First-principles data

AlCs₃Ge₂O₇ (No. 15) | r²SCAN | volume: 19.7 Å³ per atom; vs experimental value: volume 19.47 Å³/atom (diffraction)
IrP₂ (No. 14) | r²SCAN | mean Bader charge (Ir): -0.09 e | mean Bader charge (P): 0.05 e
Rh₄HfSc₃ (No. 166) | r²SCAN | absorption of a small sphere in water (400 to 700 nm): 20 μm²/μm³ | absorption of a small sphere in water (700 to 1350 nm): 7.4 μm²/μm³
C12H10Hg (P21/c) | r2SCAN+rVV10 | nearest neighbours (C–H): 1.08 Å | nearest neighbours (C–C): 1.39 Å | nearest neighbours (Hg–C): 2.09 Å